First-principles data

Crystal	Symmetry	Case	Theory	Remark	Result	experiment
K2WO4	C2/m	-0.8% biaxial strain in the (001) plane	PBE0@PBE	-	theoretical band-gap energy 7.01 eV	-
chromium(III) oxychloride	P2/c, No. 13	-	rev-vdW-DF2	-	cell volume per atom 15.6 Å³/atom	-
tin dioxide	I-4, No. 82	-	MACE-MPA-0 (machine-learned potential)	-	cell volume per atom 24.5 Å³/atom	SnO2 (P42/mnm): volume 11.92 Å³/atom (diffraction)
IrCu	P-6m2	on the lattice of CoCu	DFT-PBEsol	-	in-plane ρλ product 5.023 10⁻¹⁶ Ω m²; c-axis resistivity scaling figure of merit (ρ_0λ) 6.434 10⁻¹⁶ Ω m²	-
LiInO2	I41/amd	-	TPSS	-	directionally averaged hole effective mass (harmonic mean) 1.034 mₑ	-
RhCu2Al6	C2/m, No. 12	-	DFT-PBE	-	formation energy -0.27 eV/atom	-
1T-titanium diselenide	-	-1.5% biaxial strain in the (0001) plane	PBE+D3(BJ)	without LO-TO splitting	top zone-centre optical mode 322 1/cm	-
ordered MoS1.5Te0.5	P3m1, No. 156	-	PBE+D3(BJ)	-	cell volume per atom 18.8 Å³/atom	-
Hf2ZrGeO8	P-4m2, No. 115	-	DFT-PBEsol	-	cell volume per atom 10.7 Å³/atom	-
KBiSn2O6	P4/mmm, No. 123	-	MACE-MPA-0 (machine-learned potential)	without LO-TO splitting	top zone-centre optical mode 719 1/cm	-
rutile (titanium dioxide)	-	-	DFT (LDA)	-	relative energy E_rel (reference: P3121 structure) -206.2 meV per atom	-
YLaSi2O7	C2, No. 5	on the lattice of YLuSi2O7	HSEsol	-	theoretical band-gap energy 6.61 eV	-
NbTi2Mo3N6	P3m1, No. 156	at 5 GPa	DFT-PBE	-	cell volume per atom 9.9 Å³/atom	-
NaCsSe	P4/nmm, No. 129	-	r²SCAN+rVV10	-	cell volume per atom 37.1 Å³/atom	volume 33.56 Å³/atom (diffraction)
α-GeSe	Pnma	-	DFT (LDA)	-	formation energy -0.21 eV/atom	formation enthalpy -50.3 kJ/mol (298.15 K)
PtCoNi6	P4/mmm	-	DFT-PBEsol	-	cell volume per atom 11.0 Å³/atom	-
VW2NbC4	Pmm2, No. 25	at 5 GPa	LAK	-	density of states within about 0.2 eV of the Fermi energy 0.629 states/eV per atom	-
GdV2Ge2	I4/mmm, No. 139	on the lattice of GdMn2Ge2	DFT-PBE	-	magnetization M 1.38 Bohr magnetons per atom	-
LiBi8InTe14	P2/m, No. 10	-	PBE+D3(BJ)	-	minimum first-shell coordination distance d_min of Bi 3.010 Å; distance from Bi to its farthest first-shell neighbor 3.295 Å	-
RuPd2NiGe2	P-4m2	+1% biaxial strain in the (001) plane	PET-MAD-S 1.6 (machine-learned potential)	-	cell volume per atom 14.6 Å³/atom	-
In5P2As2Sb	Imm2, No. 44	-	DFT-PBEsol	doubtful	Voigt–Reuss–Hill shear modulus 25.64 GPa; Young's modulus E in the Hill approximation 66.79 GPa; Poisson's ratio ν_H in the Hill approximation 0.303; estimated Vickers hardness (empirical correlation) 3.871 GPa; aggregate compressional wave velocity V_P 4.118 km s⁻¹; polycrystalline transverse sound velocity 2.191 km s⁻¹	-
InGaNAs	R3m, No. 160	+1.2% biaxial strain in the (0001) plane	DFT-PBE	-	cell parameter a 3.758 Å; length of lattice vector c 19.65 Å; ρ 5.670 g/cm³; nearest-neighbor distance averaged over all atoms 2.275 Å; minimum first-shell coordination distance d_min of As 2.519 Å; distance from As to its farthest first-shell neighbor 2.568 Å	-
BST50	Amm2, No. 38	-	DFT-PBEsol	-	formation energy -3.05 eV/atom	-
KLaHf2S6	P4/mmm	-	DFT-PBE	-	conduction-band effective mass 0.26 mₑ	-
B2NSb	P3m1, No. 156	-	DFT-PBEsol	without LO-TO splitting	top zone-centre optical mode 946 1/cm	-
In4PAsSb2	P1	-	PET-OMat-S (machine-learned potential)	-	incompressibility 43 GPa	-
LiTiWO5	Amm2	-0.75% uniaxial strain along [001]	DFT-PBEsol	-	strain energy per atom 0.352 meV per atom; σ (uniaxial, tension positive) -0.829 GPa	-
MgMnSe2	P-3m1, No. 164	-	SCAN	not the ground state	magnetization M 1.25 Bohr magnetons per atom	-
LaC6	P6_3/mmc, No. 194	-	MACE-MPA-0 (machine-learned potential)	-	formation energy -0.13 eV/atom	-
ErV2CoH6	Amm2	-	PET-OMat-S (machine-learned potential)	not the ground state	cell volume per atom 8.0 Å³/atom	-
scandium aluminate	Cm, No. 8	-0.8% uniaxial strain along [100]	SevenNet-l3i5 (machine-learned potential)	-	strain energy per atom 0.311 meV per atom; σ (uniaxial, tension positive) -1.117 GPa	-
15R-silicon carbide	-	-1% biaxial strain in the (0001) plane	AM05	-	directionally averaged hole effective mass (harmonic mean) 0.728 mₑ	unstrained SiC (4H, P63mc): hole mass 1 m_e (300 K)